Simulation summary

* palladium hydride (PdH) (P3m1): r2SCAN meta-GGA spin polarization of the current (negative for minority spin) 0.0 %
* kyawthuite (BiSbO₄): r2SCAN meta-GGA high-frequency dielectric constant ε∞ 4.95, lowest optical phonon frequency at Γ 59 cm^-1, ω_max(Γ) with LO–TO splitting 774 cm^-1
* Rb3Lu2(PO4)3 (C2/c): r2SCAN meta-GGA volume per atom 15 A^3/atom
* RhTeBr (C2/m): r²SCAN+rVV10 ρ 6.86 g cm⁻³, E_hull (compound itself excluded from the hull) -38 meV/atom, cohesive energy (E_coh) 3.81 eV/atom
* NaIOF2 (Cmc21): r2SCAN meta-GGA r2SCAN electronic dielectric constant 2.94
* barium cadmium oxide (BaCdO₂) (Pnma): r2SCAN meta-GGA electron effective mass 0.34 m0
* YHPo (P-6m2), temperature: 300, bands: hse06, carriers: holes, doping: 19: derived from HSE06 and from r²SCAN's bands fitted to HSE06's (with spin-orbit coupling) theoretical Eg (with SOC) 1.49 eV
* tin oxide (Sn₃O₄) (P2₁/c): HSE06 hybrid DFT theoretical energy band gap 2.5 eV [measured: Sn3O4 (P21/c): band gap 2.46 eV (powder, nanostructure, UV-vis diffuse reflectance)]
* BeSi₂As₂ (I4₁/amd): DFT (PBEsol) αK_T (PBEsol, 300 K) 0.95 MPa/K
* Ga₂Si₂O₇ (C2/m): r2SCAN meta-GGA formation energy per atom -2.5 eV/atom
* CsRbAsP₂ (Fmmm): r2SCAN meta-GGA volume per atom 36 A^3/atom
* potassium thallium copper telluride (K₃Tl₅Cu₁₂Te₁₆) (P4/mmm): DFT (PBEsol) volume per atom 26 A^3/atom